DFT results

Li2Al2SiGe3O12 in P1, -0.8% uniaxial strain along [100] by rigid-ion Morse (force field) => volume 11 Å³/atom
La2FeAlO6 in R-3, #148, (0001) plane strained biaxially by -1.5% by PBE (remark: not the ground state) => volume 12 Å³/atom
TaPtSe4 in P2/m, #10 by PBE+D3(BJ) => volume 22 Å³/atom
CoFe in Pm-3m by PBEsol => volume 11 Å³/atom [observed: volume = 11.66 Å³/atom (diffraction)]
CsAuSe in Cmcm, #63, (001) plane strained biaxially by +2.25% by PBEsol => volume 36 Å³/atom [observed: unstrained CsAuSe (Cmcm): volume = 35.34 Å³/atom (diffraction)]
Mg2InAl3O8 in R-3m, -3% biaxial strain in the (10-10) plane by SevenNet-l3i5 (machine-learned potential) => volume 10 Å³/atom
thortveitite-type Cd2V2O7, (001) plane strained biaxially by -1.2% by PBEsol => volume 14 Å³/atom [observed: unstrained Cd2V2O7 (P-1): volume = 12.79 Å³/atom (296 K, diffraction)]
In7BAs8 in Pmm2, #25 by PBE => volume 28 Å³/atom
PbTi2ZrO6 in P4/mmm by MACE-MPA-0 (machine-learned potential) => volume 12 Å³/atom
ZrTi6N7 in C2/m, #12, (001) plane strained biaxially by -1.5% by PBEsol => volume 9 Å³/atom
InGaN2 in P63mc, #186, at a pressure of 4 GPa by PBEsol => volume 12 Å³/atom
Sr2ZrTiO6 in P4/mcc, #124 by PBE => volume 13 Å³/atom
1T-RhTe2 in P-3m1, -2.4% biaxial strain in the (0001) plane by PBE+rVV10L => volume 24 Å³/atom [observed: unstrained RhTe2 (Pa-3): volume = 22.27 Å³/atom (diffraction)]
W3GaC in Pm-3m, #221 by PBE => volume 14 Å³/atom
Pb3ZrSn2O9 in Pmm2, #25, (001) plane strained biaxially by +0.5% by PET-OMAD-S (machine-learned potential) => volume 14 Å³/atom
Ti4CN3 in Cmmm, #65 by PBEsol => volume 9 Å³/atom
Ti2Si3C5 in R3m, #160, uniaxially strained by +0.8% along [1-100] by PBEsol => volume 11 Å³/atom
Mg5Se2Te3 in Cm, #8 by PBEsol => volume 30 Å³/atom
V2Se8I in I422, #97, uniaxially strained by +0.75% along [110] by PET-MAD-S 1.6 (machine-learned potential) => volume 27 Å³/atom
MoAl in Cmmm, +1.5% uniaxial strain along [100] by PET-OMat-S (machine-learned potential) => volume 15 Å³/atom
CsCl-type AlRu by LDA => volume 13 Å³/atom [observed: volume = 13.39 Å³/atom (diffraction)]
Mg2Zn2TeSe3 in Fmm2, #42, (001) plane strained biaxially by +0.75% by PBE => volume 27 Å³/atom
InAlP2 in P-4m2 by PBEsol => volume 23 Å³/atom
SrCaSn2O6 in Fm-3m, #225 by r2SCAN => volume 13 Å³/atom
TiV2NbO8 in Cmm2, #35 by PBEsol => volume 10 Å³/atom
Hf2SiN4 in Fd-3m, #227 by r2SCAN => volume 11 Å³/atom
Na2PbSnO4 in P-6m2, #187, at a pressure of 2.5 GPa by SevenNet-l3i5 (machine-learned potential) => volume 16 Å³/atom
CoAg in P-6m2, #187 by PET-OMat-S (machine-learned potential) => volume 15 Å³/atom
Hf2GeSiO8 in I-4 by PBEsol => volume 10 Å³/atom
In2Al2N3As in Cm, +2.4% uniaxial strain along [010] by PET-OMAD-S (machine-learned potential) => volume 15 Å³/atom
SnGe2 in P-6m2 by PET-MAD-S 1.6 (machine-learned potential) => volume 27 Å³/atom
MnFe2PdNi2 in Cm, #8, (001) plane strained biaxially by +2.4% by PBEsol => volume 12 Å³/atom